Simulation summary

FeSi-type RuSi (P213) | EV93 | computed direct band gap: 0.371 eV; vs measured: band gap = 0.26 eV (electrical transport)
Pb3SnTeSSe2 (C2/m) | r2SCAN | E_form: -0.54 eV per atom
SrMg4O5 (C2/m, #12) | HSE06 | computed E_gap: 5.02 eV
TiAu2 (I4/mmm), +1.2% shear strain between [100] and [001] | PBEsol | net spin moment: 0.10 Bohr magnetons per atom
PAsTe3 (P2_1/m, #11) | PET-OMat-S (machine-learned potential) | average volume per atom: 29.3 Å³/atom
Sc3FeO6 (R-3, #148) | r2SCAN (remark: not the ground state) | bulk modulus: 187 GPa
Hf6NiAs2 (P-62m) | HSE06 | computed E_gap: 0.00 eV
Cu2Au3Ge (Cmmm, #65), at the lattice parameters of Cu2Au3Sn | r2SCAN | density of states within about 0.2 eV of the Fermi energy: 0.309 states/eV per atom
GdBi2O4Cl (P4/mmm), -3% biaxial strain in the (001) plane, other dimensions held | HSE06 | maximum spin magnetic moment on a single atom: 6.888 Bohr magnetons | elastic strain energy: 26.93 meV per atom | half-trace of the in-plane stress tensor (compression negative): -9.007 GPa
Nb4VCo5 (P4/mmm, #123) | SevenNet-l3i5 (machine-learned potential) | frequency of the lowest Γ-point optical mode (negative values denote imaginary frequencies): 36.79 cm^-1
Ti3Cr2C2N3 (I4mm), at 4 GPa | PBEsol | average volume per atom: 8.9 Å³/atom
ZrNiSi3 (Cmmm, #65) | HSE06 | density of states within about 0.2 eV of the Fermi energy: 0.155 states/eV per atom
delafossite CuAlO2 (R-3m, #166), +1% uniaxial strain parallel to [1-100] | r2SCAN | average volume per atom: 10.0 Å³/atom; vs measured: unstrained CuAlO2 (R-3m): volume = 10.04 Å³/atom (diffraction)
C20F18 (C2, #5) | LDA | average volume per atom: 10.4 Å³/atom
Br3F (Cmc2_1, #36), 2 GPa | r2SCAN+D3(BJ) | computed direct band gap: 1.810 eV
Sc2LiAgS4 (Ima2, #46) | HSE06 | density: 3.679 g/cc | mean nearest-neighbor separation: 2.496 Å | lattice parameter along the a axis: 8.917 Å | b-axis lattice constant: 8.901 Å | c lattice constant: 7.573 Å | mean bond length between the S site and its 5 nearest neighbours: 2.568 Å
SiTe2 (I4/mcm, #140) | r2SCAN-L | average volume per atom: 27.0 Å³/atom
In2BNP2 (Cm) | SevenNet-l3i5 (machine-learned potential) | arithmetic mean of the Voigt and Reuss shear moduli: 29.65 GPa | polycrystalline Young's modulus (Hill): 79.88 GPa | isotropic Poisson ratio (VRH): 0.347 | polycrystalline longitudinal sound velocity: 4.986 km/s | polycrystalline shear wave velocity: 2.414 km/s | Debye temperature (elastic): 312.8 K
Ga2Al4P5As (Cm), +3% biaxial strain in the (001) plane | mBJ | computed E_gap: 2.05 eV
CdScPS (R3m, #160), at the lattice parameters of CdInPS | PBEsol | arithmetic mean of the Voigt and Reuss shear moduli: 12.09 GPa | polycrystalline Young's modulus (Hill): 34.05 GPa | stiffness matrix element C11: 78.98 GPa | stiffness matrix element C12: 50.96 GPa | stiffness matrix element C13: 50.38 GPa
InGaS2Se (Cmc2_1, #36) | MACE-MPA-0+D3(BJ) (machine-learned potential) | E_form: -0.69 eV per atom
K2NaUBr6 (Fm-3m, #225) | SevenNet-0 (machine-learned potential) | E_form: -1.63 eV per atom
ScBiO4 (Cmmm) | PBEsol | Debye temperature (elastic): 461.1 K | reciprocal of the direction-averaged inverse hole effective mass: 1.595 m_e
C6H8N8O8 (C2/m, #12), 6 GPa | HSE06+D3 | average electron effective mass: 1.19 m_e
Ru3Co5 (Pmm2, #25) | PBEsol | density: 10.91 g/cc | mean nearest-neighbor separation: 2.468 Å | lattice parameter along the a axis: 2.563 Å | b-axis lattice constant: 8.087 Å | c lattice constant: 4.389 Å | mean bond length between the Ru site and its 12 nearest neighbours: 2.534 Å
NaTaI6 (C2/m, #12), (010) in-plane biaxial strain of -1% | HSE06+D3 | maximum distance from Na to its first-shell neighbors: 3.321 Å | relative change in the (010) interplanar spacing: 0.369 %
WV2O6 (P42/mnm), +0.75% uniaxial strain along [100] | HSE06 (remark: doubtful) | computed E_gap: 1.41 eV
Hf2MoGe2 (P4/mbm) | HSE06 | density of states within about 0.2 eV of the Fermi energy: 0.228 states/eV per atom
MnAl (P4/mmm, #123), uniaxial strain ∥ [110]: +3%, transverse dimensions constant | PBEsol | mean nearest-neighbor separation: 2.578 Å | shortest center-to-vertex distance in the Mn coordination polyhedron: 2.578 Å | maximum distance from Mn to its first-shell neighbors: 2.774 Å
W4Cr9 (R-3m, #166), biaxially strained by -2.4% in the (0001) plane, cell otherwise fixed | r2SCAN+rVV10 | density of states within about 0.4 eV of the Fermi energy: 0.981 states/eV per atom | elastic strain energy: 34.14 meV per atom | half-trace of the in-plane stress tensor (compression negative): -18.83 GPa
La2BiO2 (I4/mmm, #139) | MACE-MPA-0 (machine-learned potential) | average volume per atom: 23.6 Å³/atom
Ti4O5 (I4/m, #87) | PBEsol | average volume per atom: 9.8 Å³/atom